Calculated properties

| Formula | Symmetry | System | Functional | Remark | Result | measured |
|---|---|---|---|---|---|---|
| ZrSn3S8 | R-3m | -3% uniaxial strain parallel to [0001] | RPBE | - | calculated band-gap energy 0.6 eV | - |
| Ca6BiSbN2 | Fm-3m | - | LDA | - | cell volume per atom 22 Å^3/atom | - |
| SrGdCuO4 | I4mm | - | MACE-MPA-0 (machine-learned potential) | without LO-TO splitting | highest-frequency Γ mode without LO–TO splitting 621 cm⁻¹ | - |
| ZnHfO3 | R3c | [11-20], [0001] shear strain component = +4.5% | optB88-vdW | doubtful | harmonic average of the effective mass of holes over crystal directions 2.071 m_0 | - |
| PbSnI6 | R3 | - | PBEsol+D3 | - | harmonic average of the effective mass of holes over crystal directions 1.083 m_0 | - |
| Al4O5 | Cmcm | - | HSE06@PBE | - | calculated minimum direct energy gap 1.833 eV | - |
| SiGe3 | P-6m2 | -1% uniaxial strain parallel to [1-100] | PBEsol | - | cell parameter a 3.940 angstrom; lattice parameter c 13.04 angstrom; ρ 4.633 g/cm^3; ⟨dNN⟩ 2.411 angstrom; d_min(Ge–first shell) 2.412 angstrom; longest Ge bond length in the first coordination shell 2.470 angstrom | - |
| zinc-blende GaAs | F-43m | +1.6% uniaxial strain along [110] | rSCAN | without LO-TO splitting | highest-frequency Γ mode without LO–TO splitting 272 cm⁻¹ | unstrained GaAs (F-43m): highest zone-centre phonon = 267.5 cm⁻¹ (zone-centre TO phonon) |
| Ta2W3 | Fmmm | +1% uniaxial strain along [100] | EAM (force field) | - | cell volume per atom 17 Å^3/atom | - |
| Cu2Cd3Sn3O8 | P4mm | - | PBE+D3(BJ) | - | average DOS within approximately ±0.4 eV of the Fermi level 0.263 states/eV per atom; spin polarization ratio near the Fermi energy -1.82 %; maximum site-projected spin moment 0.119 μB | - |
| Ag2Cu3AuSn2 | Pm | - | MACE-MPA-0 (machine-learned potential) | - | cell volume per atom 17 Å^3/atom | - |
| ZrNbTi2Si4 | Pmm2 | at 2.5 GPa | PBEsol | - | average DOS within approximately ±0.2 eV of the Fermi level 0.539 states/eV per atom | - |
| palladium monosilicide | P2_13 | - | PBEsol | - | average DOS within approximately ±0.2 eV of the Fermi level 0.316 states/eV per atom; shear modulus (VRH average) 28.88 GPa; Hill-averaged Young's modulus 82.08 GPa; C11 194.8 GPa; C12 162.1 GPa; C44 42.22 GPa | - |
| Bi2RuFeO6 | R3 | (0001)-plane biaxial strain: +2% | PBEsol | - | cell volume per atom 12 Å^3/atom | - |
| CsSbP2O8 | P-3 | +0.8% uniaxial strain along [0001] | HSE06@PBE | - | calculated minimum direct energy gap 5.211 eV | - |
| Sc5GaN6 | C2/m | - | PBEsol | - | E_form -1.8 eV/atom | - |